DFT results

Crystal; Space group; System; Functional; Remark; Result; experiment
tetragonal Au4Zn2Al; I4/mmm, tetragonal; (001)-plane biaxial strain: +1.6%; PBEsol; -; average volume per atom 16.8 Å³ per atom; -
orthorhombic Ta2MoWPt2Al10; Fmm2, orthorhombic; P = 5 GPa; r2SCAN; -; "cell length a 7.352 Å; b-axis length 7.500 Å; length of lattice vector c 17.18 Å; mass density 9.127 g/cm^3; mean nearest-neighbour distance 2.632 Å; mean distance between the tantalum site and the 12 closest atoms 2.789 Å"; -
rhombohedral CuInSn6; R-3, rhombohedral; uniaxially strained by -2.4% along [1-100]; r2SCAN; -; average volume per atom 26.3 Å³ per atom; -
tetragonal FeNi4Zn3; P4/mmm, tetragonal; (001)-plane biaxial strain: -1%; PBEsol+DMFT; -; calculated electronic band gap 0.00 eV; -
Ti3Ge2SiN8; R3m; -; SevenNet-0 (machine-learned potential); -; B0 222 GPa; -
WPd7; I4/mmm; at 4.5 GPa; r2SCAN; -; change in cell volume -2.038 %; -
ZnSc2GeO6; P4/mmm; on the lattice of ZnIn2GeO6; r2SCAN; -; "mean nearest-neighbour distance 1.989 Å; mean distance between the scandium site and the 12 closest atoms 2.694 Å"; -
tetragonal Pd4SnSb; P4mm, tetragonal; -; PBEsol; without LO-TO splitting; highest phonon wavenumber at q = 0 (without LO–TO splitting) 206 cm^-1; -
Ba2Zn2GeSn; P-6m2; -3% uniaxial strain along [0001]; PBEsol; doubtful; strain energy 4.581 meV atom⁻¹; -
Ta5V2; R-3m; -; LDA; -; near-Fermi-level density of states (DOS, window half-width ≈ 0.2 eV) 1.399 states/eV per atom; -
monoclinic AlNi; C2/m, monoclinic; (001)-plane biaxial strain: +3%; MS-B86bl; -; calculated electronic band gap 0.00 eV; unstrained AlNi (CsCl structure, Pm-3m): band gap 0 eV (metallic, no gap)
tetragonal AgIn3As2Te2; P-4m2, tetragonal; shear strain of +0.75% between the [001] and [100] directions; LDA; -; "strain energy 0.134 meV atom⁻¹; τ 0.191 GPa"; -
tetragonal TiCo5Pt4; P4/mmm, tetragonal; -; PBEsol+DMFT; -; "maximum dynamically screened moment of a d shell in the paramagnetic state 1.642 Bohr magnetons; instantaneous d-shell moment (maximum over sites) 1.902 Bohr magnetons; mass enhancement factor 3.661"; -
tetragonal TiNiCo2; P4/mmm, tetragonal; -; MACE-MPA-0 (machine-learned potential); -; average volume per atom 11.8 Å³ per atom; -
orthorhombic ZrPd7Pt; Imm2, orthorhombic; -; r2SCAN; -; calculated electronic band gap 0.00 eV; -
hcp titanium; -; -; PBEsol; doubtful: the average over energy may be far from the value at the Fermi level itself, and can even change the other way; near-Fermi-level density of states (DOS, window half-width ≈ 0.2 eV) 1.136 states/eV per atom; -
MnIr2Sn4; R-3m; on the lattice of MnIr2Al4; PBEsol; -; "elastic tensor component C33 553.2 GPa; elastic tensor component C44 85.77 GPa; Poisson's ratio νH in the Hill approximation 0.397; longitudinal sound speed in the polycrystalline material 5.962 km s⁻¹; polycrystalline transverse sound velocity 2.469 km s⁻¹; Debye temperature (elastic) 339.7 K"; -
cubic Mg6GeO8; Fm-3m, cubic; +1.6% (001) biaxial strain, out-of-plane dimension fixed; r2SCAN+rVV10; -; CBM effective mass 0.36 m_0; -
orthorhombic V3WCo2Ge3; Amm2, orthorhombic; -; HISS; -; near-Fermi-level density of states (DOS, window half-width ≈ 0.2 eV) 0.405 states/eV per atom; -
orthorhombic AgFe2SbTe4; Aem2, orthorhombic; (001)-plane biaxial strain: -1.2%; SevenNet-0 (machine-learned potential); -; "strain energy 0.650 meV atom⁻¹; direction-averaged in-plane stress σip (positive for tension) -0.267 GPa"; -
trigonal La2STeH2; P-3m1, trigonal; -; PET-MAD-S 1.6+D3(BJ) (machine-learned potential); -; formation energy per atom -1.71 eV atom⁻¹; -
trigonal MgAgCl3; P-31m, trigonal; -; AK13; -; CBM effective mass 1.09 m_0; -
MnFeCo4Ga2; P4/mmm; -; MACE-MPA-0 (machine-learned potential); -; softest optical mode frequency at q = 0 (negative if unstable) 124.8 cm^-1; -
TiNb5NiPt; Pmm2; -; HSE06; -; calculated electronic band gap 0.00 eV; -
monoclinic silver carbonate; P2_1/m, monoclinic; ε = +2% along [001], all other strain components zero; HSE06; -; calculated electronic band gap 2.13 eV; unstrained Ag2CO3 (monoclinic, P21/m): band gap 2.36 eV (powder, UV-vis diffuse reflectance)
cubic carbon dioxide; Fm-3m, cubic; P = 6 GPa; HSE06; doubtful: it includes the strain energy of another functional's geometry; enthalpy relative to the Cmce phase 4058 meV atom⁻¹; -
tetragonal strontium stannate; -; (001)-plane biaxial strain: +1.5%; r2SCAN; -; average volume per atom 13.6 Å³ per atom; unstrained SrSnO3 (Pnma): volume 13.07 Å³/atom (diffraction)
HfZn3AlGa2; C2/m; C2/m order with 33% unlike pairs; r2SCAN+SOC; doubtful: it includes the strain energy of another functional's geometry; formation energy per atom -0.18 eV atom⁻¹; -
SrMoS3; Pm-3m; at 6 GPa; PBEsol; -; average volume per atom 19.8 Å³ per atom; -
BaSi2; P4332; -0.75% biaxial strain in the (001) plane; r2SCAN; -; average volume per atom 25.2 Å³ per atom; unstrained BaSi2 (P-3m1): volume 25.20 Å³/atom (diffraction)
hexagonal CrCo; P-6m2, hexagonal; -; RPA@r2SCAN; -; energy relative to the P4/mmm phase 75.62 meV atom⁻¹; -
BaMnCO3F2; P63/m; spins alternating (0001) planes; PBE0-1/3; doubtful: it includes the strain energy of another functional's geometry; energy referenced to the solution from a ferromagnetic initial guess 0.02 meV per Mn atom; -